Computed values

## Y3ScO6 (R-3), +4.5% uniaxial strain along [0001]
DFT (r2SCAN) results
energy relative to the unstrained cell: 11.63 meV/atom
uniaxial stress, positive in tension: 6.221 GPa

## ZrV2S (Cmcm), on the lattice of ZrTi2S
hybrid DFT (HSE06) results
elastic Debye temperature: 488.5 K

## ScHf3C2Te2 (P3m1)
hybrid DFT (HSE06) results
density of states within about 0.2 eV of the Fermi level: 0.250 states/eV per atom

## VNbO5 (P4/nmm)
r²SCAN+D3(BJ) results
hole mass (harmonic mean over directions): 2.267 m_e
median energy of the optical transitions: 5.894 eV

## BeMg2Se2Te (P3m1)
SCAN0 results
theoretical smallest direct gap: 4.173 eV

## rock salt indium monotelluride, -2% uniaxial strain along [110]
HSE03 results
theoretical band gap: 0.00 eV
experiment: unstrained InTe (I4/mcm): band gap 0.22 eV (polycrystal, optical absorption)

## ZrSnTe4 (Cmc21)
r²SCAN+rVV10 results
theoretical smallest direct gap: 0.399 eV

## carbon diselenide (P42/mnm)
B3LYP results
theoretical band gap: 3.69 eV

## Mg3Y4Co2 (P2/m), -0.75% uniaxial strain along [100]
DFT (r2SCAN) results
volume: 23.9 Å³/atom

## pyrite-type silica (Pa-3)
PET-OMat-S (machine-learned potential) results
shear modulus (Hill average): 208.8 GPa
Young's modulus (Hill average): 511.4 GPa
elastic constant C11: 611.9 GPa
elastic constant C12: 157.7 GPa
elastic constant C44: 197.5 GPa
Poisson's ratio (Hill average): 0.224
experiment: SiO2 (amorphous): Young's modulus 73.1 GPa (293 K); SiO2 (amorphous, glass): shear modulus 31 GPa; SiO2 (amorphous, vitreous): Poisson's ratio 0.17 (298 K)

## Rb2NaFeBr6 (Fm-3m), on the lattice of Cs2NaFeBr6
hybrid DFT (HSE06) results
remark: doubtful
hole mass (harmonic mean over directions): 1.329 m_e

## Hf5FeAg4 (P4/mmm)
rev-vdW-DF2 results
magnetic moment: 0.04 μB/atom

## AlVNb2O8 (Cm), spins ferromagnetic
PBEsol+U results
largest spin moment on one atom: 1.451 μB

## Sc5Ga3N8 (Cmmm)
PET-OMat-S (machine-learned potential) results
remark: without LO-TO splitting
highest zone-center phonon: 659 cm-1

## Cu2HfTe3 (C2/m), -3.6% uniaxial strain along [100]
hybrid DFT (HSE06) results
theoretical smallest direct gap: 0.961 eV
energy relative to the unstrained cell: 8.822 meV/atom
uniaxial stress, positive in tension: -3.011 GPa

## rutile nickel dioxide
hybrid DFT (HSE06) results
magnetic moment: 0.00 μB/atom

## In2VF6 (C2/m), spins ferromagnetic
DFT-PBEsol results
largest spin moment on one atom: 1.037 μB

## Pb5Se6 (C2/m), on the lattice of Sn5Se6
hybrid DFT (HSE06) results
density of states within about 0.4 eV of the Fermi level: 0.428 states/eV per atom

## Ta2WO8 (Cm)
PET-OMat-S (machine-learned potential) results
lowest optical phonon at the zone centre (negative if imaginary): 39.73 cm⁻¹

## ZnSb2Te (R3m)
rev-vdW-DF2 results
lattice constant a: 4.280 Å
lattice constant c: 23.79 Å
density: 5.760 g/cm³
mean distance to the nearest neighbour: 2.728 Å

## CuSb (P21/m), at 2 GPa
optB88-vdW results
density of states within about 0.2 eV of the Fermi level: 0.406 states/eV per atom
mean Fermi velocity: 9.679 10⁵ m/s

## Cd3Hg2S3Te2 (I-4m2)
DFT-PBEsol results
lowest optical phonon at the zone centre (negative if imaginary): 17.17 cm⁻¹

## Fe2Cu4InGa (P4/mmm)
DFT (r2SCAN) results
remark: doubtful: it includes the strain energy of another functional's geometry
formation energy: 0.11 eV/atom

## Zr3AlO (Cmcm), +1.5% biaxial strain in the (001) plane
DFT (r2SCAN) results
theoretical band gap: 0.00 eV

## Mo2WPt6Cu3 (Cmmm), +2% biaxial strain in the (001) plane
EAM (force field) results
volume: 14.5 Å³/atom

## rutile germania (P42/mnm)
DFT (LDA) results
mean electronic relative permittivity: 4.433
long-wavelength refractive index (mean over directions): 2.105
experiment: electronic permittivity 4.4 (along c), refractive index 2.05 (tetragonal, rutile)

## brookite titanium dioxide, +2.25% shear strain between [010] and [001]
GFN1-xTB (tight binding) results
hole mass (harmonic mean over directions): 3.183 m_e
energy relative to the unstrained cell: 0.918 meV/atom
shear stress: 1.377 GPa
experiment: unstrained TiO2 (anatase, I41/amd): hole mass 0.8 m_e (298 K)

## NbVI6 (P-31m)
r²SCAN+D3(BJ) results
lattice constant a: 7.147 Å
lattice constant c: 6.519 Å
density: 5.214 g/cm³
mean distance to the nearest neighbour: 2.800 Å

## Mg3Pb4S3Se4 (R3m)
DFT (r2SCAN) results
theoretical smallest direct gap: 1.225 eV

## Fe2Pt3Pd7 (C2/m)
DFT (r2SCAN) results
density of states within about 0.4 eV of the Fermi level: 0.827 states/eV per atom
spin polarisation near the Fermi level: -30.44 %
shear modulus (Hill average): 70.15 GPa
Young's modulus (Hill average): 189.0 GPa
largest spin moment on one atom: 3.573 μB
Poisson's ratio (Hill average): 0.347

## YCu3Al2 (Cmmm)
DFT-PBEsol results
volume: 15.4 Å³/atom

## C6F4I2 (P21/c), +1% biaxial strain in the (001) plane
vdW-DF3-opt2 results
theoretical smallest direct gap: 2.720 eV